Simulation summary

Formula & Space group & System & Theory & Remark & Result & experimental value \\
\hline
Ga$_2$Sr & P6/mmm & uniaxial strain ∥ [1-100]: +1.5% & MACE-MPA-0 (machine-learned potential) & without LO-TO splitting & highest Γ-point phonon frequency 182 cm⁻¹ & - \\
RuIrNi3Al5 & P4mm & - & SCAN & - & DOS near E$_F$ (about ±0.2 eV) 0.426 states/eV per atom & - \\
PbNiH$_6$ & R-3m & - & GGA-PBEsol & - & θ$_D$^el 331.2 K & - \\
TiZr$_3$Sb$_2$As$_2$ & P-6m2 & P3m1-ordered, unlike-pair fraction 15% & GGA-PBEsol & doubtful: a label or description may not fit the structure that was computed & E$_f$ -0.98 eV atom⁻¹ & - \\
WNbS$_4$ & P2/m & - & HSE06+D3(BJ) & doubtful: it includes the strain energy of another functional's geometry & E$_f$ -0.89 eV atom⁻¹ & - \\
CoRuMo & P6$_3$/mmc & +2.25% [1-100] uniaxial strain, lateral dimensions fixed & LDA & - & DOS near E$_F$ (about ±0.2 eV) 0.709 states/eV per atom & - \\
Sr2Pt3Ag4 & Fmmm & - & GGA-PBEsol & - & E$_f$ -0.41 eV atom⁻¹ & - \\
TaYCdSrO$_6$ & F-43m & fixed SrMgYTaO$_6$ cell & SCAN & - & hole eff. mass (directional harmonic avg.) 0.557 m_e & - \\
Ti$_2$NaO$_4$ & Imm2 & - & PBEsol+DMFT & - & highest long-lived on-site d-electron moment in the paramagnetic (PM) phase 0.110 μ_B; largest instantaneous d-shell moment m$_{inst}$ 1.278 μ_B; mass enhancement factor 1.289 & - \\
NiPdMn & C2/m & under an applied pressure of 7.5 GPa & SevenNet-l3i5 (machine-learned potential) & doubtful: it relaxed to a cell whose proportions differ from the given one's by over 8% & volume per atom 12.4 Å³ per atom & - \\
C$_4$H$_4$GaI$_3$N$_2$ & P-1 & biaxially strained by -1.2% in the (010) plane & r2SCAN+D3(BJ) & - & volume per atom 19.1 Å³ per atom & unstrained C4H4GaI3N2 (P-1): volume 19.56 Å³/atom (123 K, diffraction) \\
C$_8$H$_{14}$O$_6$Se$_2$ & P-1 & - & r2SCAN+D3(BJ) & - & E$_f$ -0.46 eV atom⁻¹ & - \\
ZrSeTe & I2$_1$2$_1$2$_1$ & uniaxial strain ∥ [010]: -0.5% & GGA-PBEsol & - & calculated min. direct gap 1.272 eV & - \\
GaY$_3$O$_6$ & Cmc2$_1$ & biaxially strained by +1% in the (001) plane & r²SCAN & - & volume per atom 13.5 Å³ per atom & - \\
Ti4S5Se2Te & P3m1 & - & r2SCAN+D3(BJ) & - & theoretical density 4.209 g/cc; mean NN distance 2.496 Å; lattice constant a 3.411 Å; cell parameter along the c axis 24.95 Å; average Ti-site bond length (6 nearest neighbors) 2.514 Å & - \\
Zr3NbAl2C2 & P3m1 & - & r²SCAN & - & volume per atom 16.6 Å³ per atom & - \\
NbVRu4Zn2 & P4/mmm & -0.5% uniaxial strain along [110] & optPBE-vdW & - & DOS near E$_F$ (about ±0.2 eV) 0.640 states/eV per atom; energy relative to the unstrained structure 0.293 meV per atom; σ$_{uniaxial}$ (tensile > 0) -1.321 GPa & - \\
Zn$_3$MgSSe$_3$ & P3m1 & - & GGA-PBEsol & - & elastic stiffness constant C$_{13}$ 39.11 GPa; elastic stiffness constant C$_{33}$ 117.8 GPa; elastic stiffness constant C$_{44}$ 17.67 GPa; ν$_H$ 0.333; polycrystalline longitudinal sound velocity 4.543 km/s; transverse sound velocity v$_t$ of the polycrystalline aggregate 2.271 km/s & - \\
FePb2C6N6 & P-3 & - & LDA & doubtful: it includes the strain energy of another functional's geometry & E$_f$ 0.17 eV atom⁻¹ & - \\
CO$_2$ & R-3c & under an applied pressure of 4 GPa & DSH & - & calculated band gap 11.89 eV & - \\
gamma AlTi & - & - & GGA-PBEsol & - & DOS near E$_F$ (about ±0.2 eV) 0.929 states/eV per atom; Fermi velocity averaged over the Fermi surface 3.605 10⁵ m/s & - \\
ZrPbN$_2$ & R-3m & - & r²SCAN & - & theoretical density 9.146 g/cc; mean NN distance 2.366 Å; lattice constant a 3.360 Å; cell parameter along the c axis 18.18 Å; average Pb-site bond length (6 nearest neighbors) 2.706 Å & - \\
HfPbK$_2$Se$_4$ & P2/m & - & GGA-PBEsol & - & frequency of the lowest Γ-point optical mode (negative values denote imaginary frequencies) 42.02 cm⁻¹ & - \\
HgB$_4$O$_7$ & Cmcm & - & MS1 & - & calculated band gap 3.36 eV & - \\
TaNb5Mo6 & Immm & +1.5% biaxial strain in the (100) plane & GGA-PBEsol & - & volume per atom 16.5 Å³ per atom & - \\
Sn3Ge12Si & R3m & -1.6% biaxial strain in the (0001) plane & GGA-PBEsol & - & volume per atom 24.2 Å³ per atom & - \\
SnZrLaKO$_6$ & I-4 & - & r²SCAN & doubtful & hole eff. mass (directional harmonic avg.) 1.672 m_e & - \\
BeCd4Se5 & I-4 & - & DD-r2SCANH & - & calculated min. direct gap 2.165 eV & - \\
Ti$_2$SbBi & R-3m & - & PBEsol+DMFT & - & highest long-lived on-site d-electron moment in the paramagnetic (PM) phase 0.312 μ_B; largest instantaneous d-shell moment m$_{inst}$ 1.703 μ_B; mass enhancement factor 1.347 & - \\
C$_{20}$H$_{16}$Br$_4$FeS$_8$Se$_8$ & P-1 & - & r2SCAN+D3(BJ) & - & DOS near E$_F$ (about ±0.4 eV) 0.111 states/eV per atom; near-E$_F$ spin polarization -38.21 %; largest on-site spin moment 3.804 μ_B & - \\
PtRu8 & I4/mmm & on the lattice of PtNi8 & HSE06 & - & DOS near E$_F$ (about ±0.2 eV) 0.638 states/eV per atom & - \\
Ti2InN & P63/mmc & -2.4% uniaxial strain along [1-100] & GGA-PBEsol & - & DOS near E$_F$ (about ±0.2 eV) 0.502 states/eV per atom; energy relative to the unstrained structure 5.722 meV per atom; σ$_{uniaxial}$ (tensile > 0) -5.729 GPa & - \\